Simulation summary

ordered Ga0.5Al0.5As (Cm) | DFT (PBEsol) | hole mass (harmonic mean over directions) 0.176 m_e
MgCdZn2O4 (R3m), +0.75% biaxial strain in the (11-20) plane | DFT (PBEsol) | lattice constant c 33.11 Å | density 5.331 g/cm³ | mean distance to the nearest neighbour 1.992 Å | shortest distance from Zn to its first shell of neighbours 1.962 Å | longest distance from Zn to its first shell of neighbours 2.010 Å | strain normal to the (11-20) plane -0.771 %
Ge (I4/mmm) | GFN1-xTB (tight binding) | bulk modulus 65 GPa; vs measured: Ge (phase not stated): bulk modulus = 77 GPa (powder, from equation-of-state fit, energy-dispersive X-ray diffraction)
ordered Mg2Ge0.5Si0.5O4 (P3m1), biaxial ε_∥ = -1.5%, (0001) plane | DFT-LDA | volume 10.2 Å³ per atom
Nb2Ni2Mn2O9 (P-3c1) | PBE+U | formation energy -2.30 eV per atom
Mg2TiGeO6 (R3) | DFT (PBE) | hole mass (harmonic mean over directions) 1.587 m_e
PdLi2Se2 (Immm) | SevenNet-l3i5 (machine-learned potential) | lowest optical phonon at the zone centre (negative if imaginary) 43.80 cm⁻¹
skutterudite NiSb3, lattice parameters set to RhSb3 values | DFT (PBEsol) | density of states within about 0.4 eV of the Fermi level 0.537 states/eV per atom
CoNb (Pm-3m) | MACE-MPA-0 (machine-learned potential) | elastic constant C11 153.0 GPa | elastic constant C12 228.0 GPa | elastic constant C44 37.47 GPa
Cd6S5Se (Cm) | Stillinger-Weber (force field) | volume 25.3 Å³ per atom
wurtzite ZnO (P63mc), +2% uniaxial strain along [1-100] | Tersoff (force field) | volume 11.8 Å³ per atom; vs measured: unstrained ZnO (P63mc): volume = 11.80 Å³/atom (diffraction)
cubic TiBaO3 (Pm-3m), +5.4% [110]/[001] shear strain | PW91 | electron effective mass 0.56 electron masses; vs measured: unstrained TiBaO3 (phase not stated): electron mass = 10 m_e (smallest effective mass, slightly oxygen-deficient)
ordered Zr0.5Ti0.5Si (Pmn21), -1.5% uniaxial strain parallel to [100] | PET-OMat-S (machine-learned potential) | energy relative to the unstrained cell 1.820 meV/atom | uniaxial stress, positive in tension -2.403 GPa
ordered In0.5Ga0.5N (P3m1), biaxial ε_∥ = +1.5%, (11-20) plane | PBE0 | calculated band gap 1.63 eV; vs measured: In0.5Ga0.5N (alloy, wurtzite, P63mc): band gap = 1.75 eV (film, 295 K, optical absorption)
W3NbSi8 (C2/m) | MACE-MPA-0 (machine-learned potential) | shear modulus (Hill average) 179.3 GPa | Young's modulus (Hill average) 441.7 GPa
Sn4Ir3Fe (R3), biaxial ε_∥ = +2.4%, (0001) plane | MACE-MPA-0 (machine-learned potential) (remark: not the ground state) | volume 17.6 Å³ per atom